Simulation summary

## Ga9As8N (P1, no. 1), H_i center
a hydrogen-like model (on r2SCAN's band mass) results
remark: a hydrogen-like estimate
defect's donor level, below the conduction-band bottom: 0.01 eV
defect's deepest level, from the nearer band edge: 0.01 eV

## Pd4ZnAlI (P4/mmm)
r2SCAN meta-GGA results
density: 8.47 g/cm³
energy above competing phases: 174 meV/atom
cohesive energy: 3.70 eV/atom
states at Fermi level: 0.25 per eV per atom

## magnesium boronitride (P4/mmm, no. 123), Li_Mg center
the study of a defect (r2SCAN, against HSE06's band edges, with one trapped carrier's self-interaction removed) results
defect's formation energy in mid-gap, under the growth that favours it: 0.48 eV

## Rb3PbLa4Ta5O21 (P2_1/m, no. 11), (100)-oriented surface
r2SCAN meta-GGA results
surface energy: 0.3 J/m2

## MgZnGaSbN4 (Pc), (110) surface
r2SCAN meta-GGA results
surface energy: 1.4 J/m2

## Zn5Al18O32 (R3m, no. 160)
HSE06 hybrid DFT results
volume: 9 Å³/atom

## Ni2Ga3 (P-3m1, no. 164)
r2SCAN meta-GGA results
density: 7.98 g/cm³
energy above competing phases: -36 meV/atom
cohesive energy: 3.99 eV/atom
states at Fermi level: 0.26 per eV per atom

## Zn2SiS4 (C2, no. 5)
r2SCAN meta-GGA results
shear modulus: 28 GPa
Young's modulus: 70 GPa

## Ni9Al2O12 (C2/m), (011) surface
r2SCAN+U results
surface energy: 1.7 J/m2

## Li4MgIn2GeTe2S6 (P2, no. 3)
r2SCAN+rVV10 results
volume: 24 Å³/atom

## Tl16La16RhTi14VO64 (P4mm, no. 99)
r2SCAN+U+rVV10 results
density: 7.32 g/cm³
energy above competing phases: 40 meV/atom

## Li7BiTe2 (I4/mmm, no. 139)
r2SCAN+rVV10 results
formation energy: -0.9 eV/atom

## MgHfNb7C6As4 (Pm, no. 6)
r2SCAN meta-GGA results
net magnetic moment: 0.0 μB/atom

## CuBe2GaTe4 (Pmn2_1, no. 31), (100)-oriented surface
r2SCAN+rVV10 results
surface energy: 0.5 J/m2

## CsPd3 (R-3, no. 148)
r2SCAN meta-GGA results
bulk modulus: 32 GPa

## CdSb2O6 (P2, no. 3)
HSE06 hybrid DFT results
theoretical band gap: 2.4 eV
experimental value: CdSb2O6 (P-31m): band gap 3.48 eV (powder, diffuse reflectance)